Si4GeC3 in P3m1 was studied in GFN1-xTB (tight binding), where its volume equals 14.4 Å³/atom.
In the lab, CdI2 (P3m1) shows a volume of 35.47 Å³/atom (diffraction). Within PBEsol+D3(BJ), 2H-cadmium diiodide is found to have a volume of 33.1 Å³/atom.
WTiC2 in R-3m, No. 166 was studied in PET-OMat-S (machine-learned potential), where its volume equals 10.3 Å³/atom.
Within PET-MAD-S 1.6+D3(BJ) (machine-learned potential), Ba6N2BiAs in Fm-3m, No. 225 is found to have a volume of 31.8 Å³/atom.
FeCo3 in C2/c, No. 15 was studied in MACE-MPA-0 (machine-learned potential), where its volume equals 11.2 Å³/atom.
Within DFT-PBE, Ge2BiSbTe5 in Cm is found to have a volume of 33.1 Å³/atom.
Within SevenNet-0+D3(BJ) (machine-learned potential), hafnium titanate in I-4m2, No. 119 is found to have a volume of 12.8 Å³/atom.
BaPbTi2O6 in I4mm, No. 107 was studied in DFT-PBE, where its volume equals 13.6 Å³/atom.
ZrSiC2 in R3m, No. 160 was studied in DFT-PBEsol, where its volume equals 13.1 Å³/atom.
Within DFT (LDA), B2PN in P-4m2, No. 115 is found to have a volume of 8.4 Å³/atom.
Hg2ZnTe3 in Imm2, No. 44 was studied in DFT-PBE, where its volume equals 34.3 Å³/atom.
When La2O3 (Ia-3) is measured, the volume is 18.62 Å³/atom (diffraction). Within DFT-r2SCAN, La2O3 in P-3m1 is found to have a volume of 16.4 Å³/atom.
Experimentally, LuB2 (P6/mmm) has a volume of 11.26 Å³/atom (diffraction). Within DFT-PBEsol, AlB2-type lutetium diboride is found to have a volume of 10.9 Å³/atom.
LiZr2Sb3 in P-4m2, No. 115 was studied in DFT-PBEsol, where its volume equals 22.2 Å³/atom.
Within DFT-PBE, BaTaO3 in Pm-3m, No. 221 is found to have a volume of 14.1 Å³/atom.
Within PBE+D3(BJ), Cd2ZnCl6 in C2/m, No. 12 is found to have a volume of 23.9 Å³/atom.
In the lab, AlCl3 (C2/m) shows a volume of 22.09 Å³/atom (diffraction). Within optB88-vdW, aluminium trichloride in C2/m, No. 12 is found to have a volume of 22.1 Å³/atom.
Li2TaNbO6 in R3, No. 146 was studied in DFT-PBE, where its volume equals 11.5 Å³/atom.
Measurements on Pd (Fm-3m) find a volume of 14.71 Å³/atom (diffraction). face-centered cubic palladium was studied in PET-OMAD-S (machine-learned potential), where its volume equals 14.5 Å³/atom.
Within GFN1-xTB (tight binding), Si2GeC in Pm, No. 6 is found to have a volume of 16.6 Å³/atom.
In4AlGaAs4Sb2 in C2, No. 5 was studied in PET-MAD-S 1.6+D3(BJ) (machine-learned potential), where its volume equals 28.1 Å³/atom.
Within DFT (LDA), Zr2N2ClBr in R3m is found to have a volume of 17.3 Å³/atom.
In5B2AlP8 in Pm, No. 6 was studied in PET-OMAD-S (machine-learned potential), where its volume equals 20.8 Å³/atom.
Experiment gives PbF2 (Pnma) a volume of 15.91 Å³/atom (diffraction). cotunnite plumbous fluoride was studied in PET-MAD-S 1.6 (machine-learned potential), where its volume equals 16.1 Å³/atom.
Li3NbTe3S in R3m, No. 160 was studied in PET-OMAD-S (machine-learned potential), where its volume equals 31.7 Å³/atom.
Experimentally, Ru (P63/mmc) has a volume of 13.57 Å³/atom (diffraction). face-centered cubic elemental ruthenium was studied in DFT-PBEsol, where its volume equals 13.4 Å³/atom.
In experiments on NaBr (Fm-3m), the volume is 26.65 Å³/atom (305 K, diffraction). Within DFT-PBE, NaCl-type sodium bromide is found to have a volume of 27.3 Å³/atom.
Hf3Nb5C8 in Amm2 was studied in DFT-PBE, where its volume equals 11.7 Å³/atom.
Within PET-OMat-S+D3(BJ) (machine-learned potential), MgCd3Hg2Zn2Te8 in C2, No. 5 is found to have a volume of 32.8 Å³/atom.
Within DFT-PBE, Fe4CoNi2 in R-3m, No. 166 is found to have a volume of 11.5 Å³/atom.
Within SevenNet-l3i5 (machine-learned potential), YSc2N3 in I4/mmm is found to have a volume of 12.7 Å³/atom.
Experiment gives ScAg (Pm-3m) a volume of 19.86 Å³/atom (diffraction). B2 ScAg in Pm-3m, No. 221 was studied in DFT-PBEsol, where its volume equals 19.3 Å³/atom.